crystal; space group; case; theory; remark; result; observed
B1 Ca2 Rh6 (111); Fm-3m; thickness t = 18.7 Å; PET-OMAD-S (machine-learned potential); -; specific surface energy 1.53 J/m2; -
Ga1 In3 S1 Se3; Pm; sheet, layer number N = 1; HSE06+D3(BJ); -; "computed lowest direct bandgap 2.509 eV; orientationally averaged effective hole mass (harmonic average) 3.734 m₀"; -
Hf1 N4 Ti2 Zr1; R-3m; W substitutional on Hf, substituted fraction x = 1/4; rev-vdW-DF2; doubtful: it includes the strain energy of another functional's geometry; energy of substitution 3.65 eV; -
Ag2 Ru1 Sc3 (110); P4/mmm; thickness t = 9.2 Å; r2SCAN; -; "mean nearest-neighbor separation 2.778 Å; slab thickness d between the centres of the outermost atoms 7.064 Å; shortest interatomic distance 2.609 Å"; -
Pd8 Pt2 Sn1; C2/m; -; PBEsol; -; computed band-gap energy 0.00 eV; -
ordered Sn0.75Si0.25O2; P3m1; -; PBEsol; -; CBM effective mass 0.36 m₀; -
La4 Ni3 O8; Fmmm; P substitutional on O (site 1 of 3), substituted fraction x = 1/16; HSE06; -; "electronic DOS in a window of about ±0.4 eV centered on the Fermi energy 0.061 states/eV per atom; spin polarisation in the vicinity of the Fermi level 39.99 %; highest spin magnetic moment among all atomic sites 0.986 μ_B"; -
Fr1 Na2 P1 (100); Pmmn; thickness t = 5.0 Å; HSE06; -; conduction band minimum below the vacuum level 1.82 eV; -
Pt8PdAl2; C2/m; (001) surface, 11.9 Å film; r2SCAN; -; "mean nearest-neighbor separation 2.604 Å; slab thickness d between the centres of the outermost atoms 11.17 Å; shortest interatomic distance 2.505 Å"; -
Ir1 Mo1; -; (110) film, ~10 Å slab cut parallel to {100} of the cubic parent structure, with Cu occupying the outermost Ir sites; PBEsol; -; electronic DOS in a window of about ±0.2 eV centered on the Fermi energy 0.949 states/eV per atom; -
Au1 Zr8 (001); I4/mmm; thickness t = 8.4 Å; PBEsol; -; specific surface energy 1.62 J/m2; -
CsCaSbBr6; P312; -; HSE06; -; "computed largest eigenvalue gap in the neighborhood of the Fermi level 3.872 eV; computed HOMO-LUMO gap 3.872 eV"; -
Al8As7Sb; Cm; neutral As vacancy (site 1 of 7), 48-atom cell, from the pure elements; r2SCAN; doubtful; ΔE_f 4.36 eV; -
Mo1 S2 Te2 Zr1; Cm; -; rVV10; -; electronic DOS in a window of about ±0.4 eV centered on the Fermi energy 0.668 states/eV per atom; -
ordered Mg0.8Zn0.2In (101); P4/mmm; thickness t = 12.6 Å; PBEsol; -; specific surface energy 0.67 J/m2; -
PbCd3S4; Pm; neutral Pb vacancy, 32-atom cell; LDA; -; "computed largest eigenvalue gap in the neighborhood of the Fermi level 0.764 eV; computed HOMO-LUMO gap 0.764 eV"; -
Zr2Ta3Si4; P21/c; neutral Ta vacancy (14-fold site), 36-atom cell; r2SCAN; -; electronic DOS in a window of about ±0.4 eV centered on the Fermi energy 0.337 states/eV per atom; -
Ag1 Au1 Mn1 (110); I4mm; thickness t = 9.4 Å; PBEsol+DMFT; -; "max. long-lived d moment (PM state) 3.979 μ_B; maximum instantaneous local moment of a d shell 4.037 μ_B"; -
Al5 As1 Se4; Immm; -; PET-OMAD-S (machine-learned potential); -; "isotropic shear modulus μ (Hill approximation) 32.56 GPa; Young's modulus (Voigt–Reuss–Hill average) 83.70 GPa; Poisson's ratio (Voigt–Reuss–Hill average) 0.285; polycrystalline longitudinal sound velocity 4.876 km s⁻¹; transverse sound velocity v_t of the polycrystalline aggregate 2.672 km s⁻¹; Debye temperature Θ_D from the average sound velocity 331.6 K"; -
1T-VS2; P-3m1; Te substitutional on vanadium, 11.1% Te doping; r²SCAN+D3(BJ); -; "electronic DOS in a window of about ±0.4 eV centered on the Fermi energy 0.390 states/eV per atom; spin polarisation in the vicinity of the Fermi level 66.07 %; M_tot per cell 8.464 μ_B; highest spin magnetic moment among all atomic sites 1.227 μ_B"; -
Al10 As8 Bi1 P1; P-4; -; HSE06; -; CBM effective mass 0.29 m₀; -
Nb2 Ta1 (001); I4/mmm; thickness t = 9.8 Å; MS-PBEl; -; work function φ 3.51 eV; -
Nb1 Ru3 (0001); P6_3/mmc; thickness t = 8.7 Å; rev-vdW-DF2; doubtful: it includes the strain energy of another functional's geometry; specific surface energy 2.50 J/m2; -
Cu1 Ge1 P3 Si1 (010); Cm; thickness t = 3.7 Å; PBEsol; -; specific surface energy 0.76 J/m2; -
Nb6NiCu; I4/mmm; (100) surface, 6.9 Å film; PBEsol; -; specific surface energy 2.35 J/m2; -
Ca2Rh2Sb; C2/c; (100) surface, 9.6 Å film; r2SCAN; -; specific surface energy 1.19 J/m2; -
Co5 Pd1 (110); P4/mmm; thickness t = 5.4 Å; PBEsol; -; "mean nearest-neighbor separation 2.402 Å; slab thickness d between the centres of the outermost atoms 3.941 Å; shortest interatomic distance 2.336 Å"; -
γ-Nb5Si3; -; Sb substitutional on Si, substituted fraction x = 1/12; r2SCAN; -; energy of substitution 1.41 eV; -
Al4 Cu1 Ni1 Ru2 (100); I4mm; thickness t = 6.0 Å; r²SCAN+rVV10; doubtful: it includes the strain energy of another functional's geometry; specific surface energy 2.35 J/m2; -
Ge1 Se4 Sr2; Ama2; -; LAK; -; computed band-gap energy 2.48 eV; band gap = 2.0 eV (optical)
K3OBr; Pm-3m; S substituting for O, 12.5% S; PBE0; -; "computed largest eigenvalue gap in the neighborhood of the Fermi level 2.832 eV; computed HOMO-LUMO gap 2.832 eV"; -
F6 Fr1 Os1; R-3; -; HSEsol; -; highest spin magnetic moment among all atomic sites 2.331 μ_B; -